* ZnSn2GeO4 [Cm], at 4 GPa: HSEsol calculated min. direct gap 1.869 eV
* HfBi<sub>2</sub>PbO<sub>6</sub> [Pmm2]: HSE06 calculated min. direct gap 2.221 eV
* Pb3ZrHf2O9 [P4/mmm]: HSE06 calculated min. direct gap 3.500 eV
* 10H-SiC [P3m1]: PBE0@PBE calculated min. direct gap 4.811 eV [measured: SiC (3C, F-43m): smallest direct gap 6.0 eV (298 K)]
* Zn<sub>2</sub>MgO<sub>3</sub> [Imm2]: LDA (VWN) calculated min. direct gap 1.530 eV [measured: Zn2MgO3 (alloy, P63mc): band gap 3.99 eV (film, optical transmission)]
* Mo<sub>2</sub>SeTe<sub>3</sub> [P3m1], -1% isotropic strain within the (0001) plane: GW (G0W0@PBE) calculated min. direct gap 1.188 eV
* tetragonal TiBaO<sub>3</sub> [P4mm], at p = 5 GPa: PBE calculated min. direct gap 2.219 eV [measured: TiBaO3 (tetragonal, P4mm) at ambient pressure: smallest direct gap 3.05 eV (single crystal, 298 K, from k^2 extrapolation, optical absorption edge)]
* ZnMgSSe [P3m1]: HSE06 calculated min. direct gap 2.892 eV
* Ge7Si9 [Pm], -1.2% biaxial strain in the (010) plane: PBEsol calculated min. direct gap 0.329 eV
* GeSi<sub>3</sub> [R3m], at p = 1 GPa: HSE06@PBE calculated min. direct gap 1.706 eV
* cubic NbKO<sub>3</sub>, +2% isotropic strain within the (001) plane: LAK calculated min. direct gap 2.608 eV
* LiNaSe [F-43m]: PBE calculated min. direct gap 2.511 eV
* BaAl2ZrO6 [R32]: rSCAN calculated min. direct gap 3.508 eV
* ScAlN2 [P4/mmm]: GW (G0W0@PBE) calculated min. direct gap 1.618 eV
* Ge8SSe3Te4 [Pm], +2.4% uniaxial strain along [010]: HSE06@PBE calculated min. direct gap 0.766 eV
* Cd<sub>3</sub>SeTe<sub>2</sub> [Imm2], (010) in-plane biaxial strain of +1.5%, no out-of-plane cell relaxation: HSE06@PBE calculated min. direct gap 1.148 eV